AgP$_{2}$ (silver diphosphide) (P2$_{1}$/c) by PBEsol -> shortest interatomic distance d$_{min}$ 2.199 angstrom
Sn$_{2}$SSe$_{3}$ (P3m1), neutral Se vacancy (V$_{\mathrm{Se}}$) (site 2 of 3), 24-atom cell by PBE+D2 -> calculated gap between the highest occupied and lowest unoccupied levels 0.096 eV
TaW (Cmmm), (010) face, 9.3 Å film by RPBE -> density of states within about 0.2 eV of the Fermi energy 0.817 states/eV per atom
PtNi$_{3}$Ge$_{2}$Si$_{2}$ (Amm2) by PBE -> ΔH$_{f}$ -0.3 eV/atom
RuCoAl (Cmcm), (001) face, 10.6 Å film by PBEsol -> net spin moment 0.7 μB per atom
Pb3Cd2Se5 (C2/m), (010) surface, 9.0 Å film by r2SCAN -> E$_{vac}$ − E$_{VBM}$ 4.8 eV
Al$_{2}$PAs (P3m1), Hg on the Al site (Hg$_{\mathrm{Al}}$) (next to 3 As and 1 P), 1 in 18 by PBEsol (remark: doubtful: it includes the strain energy of another functional's geometry) -> energy of substitution 2.1 eV
AuInSe2 (R3m), sheet, 1 layer by LDA (remark: doubtful: it includes the strain energy of another functional's geometry) -> ΔH$_{f}$ -0.1 eV/atom
TiO2 (Pnma), (010) surface, 7.5 Å film by PBEsol -> avg. NN distance r$_{NN}$ 1.810 angstrom, slab thickness between the outermost nuclei 6.015 angstrom, shortest interatomic distance d$_{min}$ 1.805 angstrom
CoAgAl2 (P4mm), (110) surface, 9.0 Å film by EAM (force field) -> surface energy γ 1.0 J/m2
ZrO$_{2}$ (zirconium dioxide) (P4$_{2}$/nmc), (100) face, 9.0 Å film by HSE06@PBE -> electron affinity χ 1.5 eV [measured: ZrO2 (phase not stated): electron affinity 2.4 eV]
alpha-stannous oxide (P4/nmm) by r2SCAN+rVV10 -> volume 17 Å3/atom [measured: volume 17.46 Å³/atom (diffraction)]
In3GaAs2Sb2 (Pmm2) by PET-MAD-S 1.6 (machine-learned potential) -> volume 30 Å3/atom
GaAlN$_{2}$ (Pm) by PBEsol -> lattice constant a 7.455 angstrom, b-axis length 3.147 angstrom, cell length c 7.457 angstrom
NbAsP (C2/m) by PBE -> density of states within about 0.4 eV of the Fermi energy 0.161 states/eV per atom
Sc6Ga2CN7 (Cm), close pair by r2SCAN (remark: doubtful: the cells may differ in a second way, such as a distortion that only some of them made, so their differences needn't come from the stated change) -> defect–defect interaction energy (negative if attractive) -1.035 eV